Benchmark for BaAgP (P63/mmc)

### Lattice constant a
| source | value | notes |
|---|---|---|
| DFT (PBEsol) | 4.428 Å | calculated |
| HSE06 hybrid DFT | 4.505 Å | calculated |
| r2SCAN meta-GGA | 4.497 Å | calculated |
| expt. | 4.496 Å | X-ray diffraction |

### Volume
| source | value | notes |
|---|---|---|
| PET-OMAD-S (machine-learned potential) | 25.19 Å³/atom | calculated |
| HSE06 hybrid DFT | 26.16 Å³/atom | calculated |
| DFT (PBEsol) | 25.04 Å³/atom | calculated |
| optPBE-vdW | 26.68 Å³/atom | calculated |
| TM | 25.34 Å³/atom | calculated |
| HSEsol | 25.23 Å³/atom | calculated |
| DFT-LDA | 24.4 Å³/atom | calculated |
| revTPSS | 25.61 Å³/atom | calculated |
| r2SCAN+D3(BJ) | 25.82 Å³/atom | calculated |
| SCAN+rVV10 | 25.65 Å³/atom | calculated |
| r2SCAN+rVV10 | 25.71 Å³/atom | calculated |
| DFT (PBE) | 26.46 Å³/atom | calculated |
| SevenNet-l3i5 (machine-learned potential) | 26.81 Å³/atom | calculated |
| r2SCAN meta-GGA | 26.17 Å³/atom | calculated |
| expt. | 25.76 Å³/atom | diffraction |

### Lattice constant c
| source | value | notes |
|---|---|---|
| HSE06 hybrid DFT | 8.921 Å | calculated |
| DFT (PBEsol) | 8.842 Å | calculated |
| r2SCAN meta-GGA | 8.947 Å | calculated |
| expt. | 8.828 Å | X-ray diffraction |